Computed values

When a (102)-oriented surface of LiTaNb2N4 [Pnn2] is calculated with r²SCAN, the surface energy σ is 2.52 J/m².

When a (310)-oriented surface of germanium disulphide [Ibam] is calculated with r²SCAN, the surface energy σ is 0.04 J/m².

We ran r²SCAN on Ni2Pd3 [P4/nmm] and found that its max. atomic moment is 0.91 μ_B, its net magnetization is 0.43 T, its unsigned degree of spin polarisation at E_F is 66 % and its FM stabilisation energy against the most favourable competing order is 7 meV per magnetic atom.

We ran r²SCAN on Y11Ni4In9 [Cmmm] and found that its heat of formation is -0.61 eV/atom.

We ran r²SCAN+U on Ti2Nb6O11 [C2/m] and found that its max. atomic moment is 0.63 μ_B, its net magnetization is 0.00 T and its FM stabilisation energy against the most favourable competing order is -96.5 meV per magnetic atom.

When dysprosium sesquioxide [R-3c] is calculated with r²SCAN (remark: 4f moments left out), the net magnetic moment μ is 0.00 μB/atom.

When CuPt2ScO6 [P2] is calculated with r²SCAN, the heat of formation is -1.43 eV/atom.

We ran HSEsol on Na4Li5Cu5SiTe9 [C2221] and found that its computed bandgap energy is 1.42 eV.

We ran r²SCAN on Ba4CuO4 [R-3m] and found that its V/N is 24.5 Å³ per atom.

When Mn2TeCl2 [Ibam] is calculated with r²SCAN+rVV10, the max. atomic moment is 4.19 μ_B, the net magnetization is 0.00 T and the FM stabilisation energy against the most favourable competing order is -91 meV per magnetic atom.

When palladium monohydride [Fm-3m] is calculated with r²SCAN+rVV10, the V/N is 8.5 Å³ per atom. When it is measured, the volume is 8.52 Å³/atom (diffraction).

When VWSi2 [P4/nmm] is calculated with r²SCAN, the D_calc is 8.98 g cm⁻³, the energy relative to the most stable decomposition products is 156 meV per atom, the cohesive energy (E_coh) is 5.77 eV/atom and the DOS at E_F is 0.40 per eV per atom.

When CsCuTe4 [P212121] (start: r²SCAN) is calculated with GW (G0W0@r²SCAN), the computed bandgap energy is 0.95 eV.

We ran r²SCAN on Mo2Mn4Zn5Al2B2 [Cmmm] and found that its K_0 is 125 GPa.

When LaIn3O6 [P212121] is calculated with r²SCAN, the V/N is 13.8 Å³ per atom.

When CuRh2O4 [Pnma] is calculated with r²SCAN+U, the max. atomic moment is 0.48 μ_B, the net magnetization is 0.00 T and the FM stabilisation energy against the most favourable competing order is -10 meV per magnetic atom. As measured, CuRh2O4 (tetragonally distorted spinel, I41/amd) has an ordered moment of 0.56 μB (powder, for Cu, 4 K, neutron scattering).

We ran HSE06 on PbBeF6 [P-1] and found that its computed bandgap energy is 4.53 eV.

We ran r²SCAN on MnAlSn [Cmcm] and found that its V/N is 18.1 Å³ per atom.

When Sn(PO4)Cl [C2/c] is calculated with r²SCAN, the average discharge voltage to a 1.5 V cutoff vs. Li metal is 2.71 V, the lithium storage capacity with a lower cutoff voltage of 1.5 V is 430 mAh/g, the relative volume change upon reaction with lithium down to 1.5 V is 41 % and the capacity fraction attributable to Sn if fully reduced is 100 %.

We ran r²SCAN on Fe2MnAl [I4/mmm] and found that its net magnetic moment μ is 0.00 μB/atom. Experiment gives Fe2MnAl (Fm-3m) a saturation moment per atom of 0.33 μB (spontaneous magnetisation).

We ran r²SCAN+rVV10 on In4SbAs3 [P-43m] and found that its D_calc is 5.63 g cm⁻³, its energy relative to the most stable decomposition products is 18 meV per atom, its cohesive energy (E_coh) is 3.12 eV/atom and its DOS at E_F is 0.00 per eV per atom.

When Ag5BiSeS3 [P21] is calculated with r²SCAN+rVV10, the heat of formation is -0.18 eV/atom.

We ran r²SCAN+rVV10 on AlVSeS3 [P-1] and found that its D_calc is 3.20 g cm⁻³, its energy relative to the most stable decomposition products is 120 meV per atom and its cohesive energy (E_coh) is 4.36 eV/atom.

When anhydrite II (anhydrous calcium sulfate) is calculated with r²SCAN, the V/N is 12.7 Å³ per atom. Measurements on CaSO4 (Cmcm) find a volume of 12.72 Å³/atom (diffraction).

When ZnGa2GeN4 [Cmc21] is calculated with r²SCAN, the heat of formation is -0.48 eV/atom.

When Cr2OsO6 [P42/mnm] is calculated with r²SCAN, the computed smallest valence-to-conduction band separation at the same k-point is 0.20 eV.

When ScZrMn3Co [Cmc21] is calculated with r²SCAN, the V/N is 15.5 Å³ per atom.

When Sr2AlGeRu2O10 [P2/c] is calculated with r²SCAN, the maximal altermagnetic spin-splitting energy is 0.23 eV, the mean altermagnetic band splitting is 0.063 eV and the energy gain of the most stable altermagnetic configuration over the lowest non-altermagnetic one is 3.1 meV per magnetic atom.

We ran r²SCAN+rVV10 on Au2RuSe3 [P-1] and found that its D_calc is 10.35 g cm⁻³, its energy relative to the most stable decomposition products is 82 meV per atom, its cohesive energy (E_coh) is 3.96 eV/atom and its DOS at E_F is 0.18 per eV per atom.

When Sr3WP4 [R3c] is calculated with r²SCAN, the heat of formation is -0.94 eV/atom.

We ran r²SCAN+U on RuWO4 [P21212] and found that its heat of formation is -1.75 eV/atom.

When Cu2CoSe3 [C2] is calculated with r²SCAN+rVV10, the net magnetic moment μ is 0.00 μB/atom.